Simulation summary

1. AgAlSiSe4 in I-4, #82: r²SCAN+rVV10 density 4.55 g/cm^3, decomposition energy ΔE_d (compound minus competing phases) 6 meV/atom, atomization energy per atom 3.84 eV per atom
2. Li2IrO3 in P21/m, (131) surface, slab: large: the study of adsorption in HSE06 (starting from r²SCAN's structures) CO adsorption energy (HSE06) -2.40 eV
3. VO2 in I4/m: r²SCAN+U density 3.82 g/cm^3, decomposition energy ΔE_d (compound minus competing phases) 60 meV/atom; vs experiment: VO2 (monoclinic, P21/c): density 4.65 g/cm³ (X-ray density)
4. manganese orthoborate in Pnnm, #58: HSE06 V/N 10.4 Å³/atom; vs experiment: volume 10.35 Å³/atom (diffraction)
5. TiMoGa6 in P4/mmm, #123: r²SCAN V/N 15.1 Å³/atom
6. LaTh2ON3 in R-3m, (0001) surface: band alignment in G0W0 (on r²SCAN's bands) ionization energy (G0W0) 4.21 eV, G0W0 electron affinity of the most stable surface 1.63 eV
7. RbHf2SbS6 in C2/m, #12: r²SCAN area-averaged γ of the equilibrium crystal shape (ECS) 0.29 J/m2, Wulff area fraction of the main facet family 44 %, flatness of the minimum-surface-energy crystal shape 1.95, Wulff shape elongation 1.05, particle sphericity from the Wulff construction 0.84, nanoparticle formation energy (size 5 nm) -1.377 eV per atom
8. sinhalite (MgAlBO4), ion: Cu, by: interstitial, directions: 1: HSE06 (on a learned potential's structures, which DFT didn't relax again where its forces were small, with any size correction from that potential's own relaxations, and in HSE06's lattice) lowest barrier to long-range interstitial Cu migration with the HSE06 hybrid functional 0.57 eV
9. CuIn4SbF20 in P-1, #2: HSE06+D3 calculated band-gap energy 2.75 eV
10. chalcopyrite lithium gallium telluride(110) surface in I-42d, #122: r²SCAN ionization potential (IP) 5.83 eV
11. chalcostibite copper antimony disulfide: rev-vdW-DF2 V/N 20.8 Å³/atom; vs experiment: volume 20.70 Å³/atom (diffraction)
12. TiVO4 in I41md, start: r²SCAN+U: spin-polarised G0W0@r²SCAN+U G0W0 quasiparticle energy of the lowest unoccupied d level measured from E_C (r2SCAN+U start) 0.00 eV
13. Tl3TaS4 in I-43m: r²SCAN electronic dielectric permittivity ε_el (r2SCAN meta-GGA) 6.11
14. ZnAl in R-3m, #166: r²SCAN density 5.02 g/cm^3, atomization energy per atom 2.50 eV per atom, density of states at the Fermi energy 0.285 per eV per atom
15. RbGa3O5(011) surface in Pmma, #51: r²SCAN surface formation energy 0.95 J/m2
16. K7BaPdTa7O24 in R3m, #160: r²SCANh calculated band-gap energy 2.04 eV